Computed values

Calculations on the (110) surface of AgIn4 in I4/m (4.9 Å film) with GGA-PBEsol yield a surface energy σ of 0.50 J/m^2.
With r²SCAN, we obtain for Mg₁₄NiZr in P-6m2 a near-Fermi-level density of states (DOS, window half-width ≈ 0.4 eV) of 0.459 states/eV per atom.
With r²SCAN, we obtain for Cr incorporated on the Ni sublattice in B₂NiO₆V in R-3 (1/4 substitution) (remark: not the ground state) a total magnetic moment per cell of 14 Bohr magnetons and a maximum local spin moment of 2.620 Bohr magnetons.
With LDA, we obtain for the (001) surface of Ti2GeO6 in C2/c (10.1 Å film) (remark: doubtful: it includes the strain energy of another functional's geometry) a surface energy σ of 1.23 J/m^2.
Calculations on Se substituting for Ti in tetragonal SrTiO3 in I4/mcm (1 in 8) with DD-RSH-CAM yield a calculated largest energy gap near the Fermi level of 2.830 eV and a calculated E_LUMO − E_HOMO of 2.830 eV. When undoped SrTiO3 (perovskite, I4/mcm) is measured, the band gap is 3.26 eV (single crystal, 3 K, optical absorption).
Calculations on Hf incorporated on the vanadium sublattice in NbO₅V in Pnma (1/4 substitution) with vdW-DF-C09 yield a calculated largest energy gap near the Fermi level of 1.944 eV and a calculated E_LUMO − E_HOMO of 0.000 eV.
Calculations on AlHfLiPt in F-43m with GW (G0W0 from r²SCAN) yield a calculated largest energy gap near the Fermi level of 1.858 eV and a calculated E_LUMO − E_HOMO of 1.858 eV.
Calculations on neutral antisite Ti on the Hf sublattice (site 2 of 3) in Hf₃SSe₇Ti in P3m1 (pure-element reservoirs, 36-atom supercell) with HSE06+D3(BJ) (remark: doubtful: it includes the strain energy of another functional's geometry) yield a formation energy of 0.99 eV.